With HSE12s, we obtain for Ir5Pt in Cmmm (-1% (001) biaxial strain) a volume of 14 Å³ per atom.
With MACE-MPA-0 (machine-learned potential), we obtain for Co2Pt8ZnCd in I4/mmm a volume of 15 Å³ per atom.
With GGA-PBEsol, we obtain for ordered CaMg1.5Zn0.5 in R-3m a volume of 25 Å³ per atom.
Calculations on CsRb2NbSe3Te in Cm (+2% uniaxial strain along [010]) with MS0 yield a volume of 41 Å³ per atom.
With GGA-PBEsol, we obtain for Be5Co in F-43m a volume of 8 Å³ per atom.
Calculations on CsGeSbI6 in P312 with GGA-PBEsol yield a volume of 48 Å³ per atom.
As measured, unstrained PbO2 (P42/mnm) has a volume of 13.88 Å³/atom (diffraction). With r²SCAN, we obtain for PbO2 in I4/m (uniaxial strain ∥ [110]: -4.5%) a volume of 17 Å³ per atom.
Calculations on MgPtPd2 in P4/mmm (-1% biaxial strain in the (001) plane) with HSE12s yield a volume of 15 Å³ per atom.
With rev-vdW-DF2, we obtain for Pb2Sn2HgS5 in Cm a volume of 26 Å³ per atom.
With GGA-PBEsol, we obtain for AgHg2GaSe4 in I-42m a volume of 27 Å³ per atom.
With r2SCAN+SOC, we obtain for NaAg2GaCl6 in R3 a volume of 23 Å³ per atom.
As measured, MoTe2 (P63/mmc) has a volume of 24.96 Å³/atom (diffraction). Calculations on MoTe2 in P-6m2 with vdW-DF3-opt2 yield a volume of 28 Å³ per atom.
Calculations on NbWRu6Si4 in I4/mmm (uniaxial strain ∥ [001]: -0.5%) with PET-OMAD-S (machine-learned potential) yield a volume of 13 Å³ per atom.
Calculations on Hg3SSe2 in P3m1 (at a pressure of 8 GPa) with LDA yield a volume of 24 Å³ per atom.
Calculations on MgZn2Se3 in Cmc21 with GGA-PBEsol yield a volume of 24 Å³ per atom.
Calculations on GeH3Cl in Cmc21 (at 3 GPa) with rVV10 yield a volume of 13 Å³ per atom.
With SevenNet-l3i5 (machine-learned potential), we obtain for Ca2ThS4 in Cmmm a volume of 28 Å³ per atom.
Experimentally, GaNbO4 (C2) has a volume of 12.59 Å³/atom (diffraction). With PET-MAD-S 1.6 (machine-learned potential), we obtain for GaNbO4 in C2/m a volume of 12 Å³ per atom.
Calculations on Ba3SrZn4In4 in Pm with r²SCAN yield a volume of 29 Å³ per atom.
With GGA-PBEsol, we obtain for Cd3HgSb4As4 in R3m a volume of 24 Å³ per atom.
Calculations on MgLaAu2Zn2 in P-3m1 with r²SCAN yield a volume of 20 Å³ per atom.
Calculations on Mg3Ru in P63/mmc with WC yield a volume of 18 Å³ per atom.
Calculations on CuTaGe in I4/mmm with r2SCAN+SOC yield a volume of 15 Å³ per atom.
Calculations on HfPdGe in F-43m with vdW-DF2 yield a volume of 21 Å³ per atom.
With WC, we obtain for Pb6SiO8 in F-43m a volume of 20 Å³ per atom.
With PET-OMAD-S (machine-learned potential), we obtain for CsSnBr3 in R-3c a volume of 38 Å³ per atom.
With PET-MAD-S 1.6 (machine-learned potential), we obtain for TlLaF4 in P4/mmm a volume of 18 Å³ per atom.
With GGA-PBEsol, we obtain for Cu2Ga2STe3 in C2 a volume of 24 Å³ per atom.
With HSE06, we obtain for BeHg4Se5 in I-4 a volume of 26 Å³ per atom.
With r²SCAN, we obtain for ordered Pd4Sn0.5Ge0.5 in C2/m a volume of 17 Å³ per atom.
With LDA, we obtain for TaWGe2Si2 in C2/m a volume of 14 Å³ per atom.
Calculations on ZrTi3Si4 in Cm (-1% uniaxial strain along [100]) with SG4 yield a volume of 15 Å³ per atom.